{"compound": "CaAuIn₂(001) surface", "space_group": "Cmcm", "system": "11.3 Å thick film", "method": "HSE", "calculated energy gap [eV]": 0.00, "lab value": "bulk CaAuIn2 (Cmcm): band gap 0 eV (metallic, no gap)"}
{"compound": "SrRhNiGa2", "space_group": "I-4m2", "system": "Pt substituting for Rh, 1 in 5", "method": "HSE", "substitution energy [eV]": -0.14}
{"compound": "ordered Zr₀.₇₅Hf₀.₂₅O₂", "space_group": "Pmm2", "system": "neutral vacant oxygen site (site 1 of 6), 24-atom host supercell", "method": "r2SCAN+rVV10", "calculated largest Eg near the Fermi energy [eV]": 2.836, "calculated HOMO-LUMO gap [eV]": 1.269}
{"compound": "α-PbO2-type SnO₂", "space_group": "Pbcn", "system": "beryllium-for-tin substitution, sublattice concentration 1/8", "method": "r²SCAN", "total magnetic moment per cell [μ_B]": 2, "highest spin moment of any atom [μ_B]": 0.697}
{"compound": "TiTaIr₂", "space_group": "P4/mmm", "system": "molybdenum-for-tantalum substitution, sublattice concentration 1/8", "method": "HSE", "DOS within ~0.4 eV of EF [states/eV per atom]": 0.270}
{"compound": "MoPt4", "space_group": "I4/mmm", "method": "vdW-DF-cx", "formation energy [eV atom⁻¹]": -0.21}
{"compound": "Ba3Al2GeSi", "system": "(100) film, about 11 Å thick (on the ordered crystal's own axes), with Cd for the outermost Al", "method": "r²SCAN", "DOS within ~0.2 eV of EF [states/eV per atom]": 0.704}
{"compound": "Ti₂GaN", "space_group": "P6₃/mmc", "system": "tungsten-for-gallium substitution, sublattice concentration 1/8", "method": "r²SCAN", "substitution energy [eV]": 2.05}
{"compound": "AgLuTe₂", "space_group": "P3̄m1", "method": "r²SCAN", "mean atomic volume [A^3/atom]": 28.1}
{"compound": "NiAgCu₂Al₆(010) surface", "space_group": "Cm", "system": "8.2 Å thick film", "method": "optPBE-vdW", "DOS within ~0.2 eV of EF [states/eV per atom]": 0.281}
{"compound": "TaW₃S₂Se₆", "space_group": "P6̄m2", "method": "LDA+SOC", "DOS within ~0.4 eV of EF [states/eV per atom]": 0.183}
{"compound": "Ti₂ZnGa", "space_group": "P4/mmm", "system": "neutral gallium-on-zinc antisite, 32-atom host supercell", "method": "GGA-PBEsol", "DOS within ~0.4 eV of EF [states/eV per atom]": 0.840}
{"compound": "SrCuSF", "space_group": "P4/nmm", "system": "(100) surface, 13.6 Å film", "method": "HISS", "EA [eV]": 1.66}
{"compound": "Sr2MgAu", "space_group": "P4/mmm", "method": "GGA-PBEsol", "mean atomic volume [A^3/atom]": 30.6}
{"compound": "RbMgCrBr₆(112̄0) surface", "space_group": "P312", "system": "6.6 Å thick film", "method": "GGA-PBEsol", "total magnetic moment per atom [μB/atom]": 0.33}
{"compound": "MgTe", "space_group": "R3̄m", "system": "arsenic-for-tellurium substitution, sublattice concentration 1/14", "method": "r2SCAN+D4", "total magnetic moment per cell [μ_B]": 1, "highest spin moment of any atom [μ_B]": 0.376}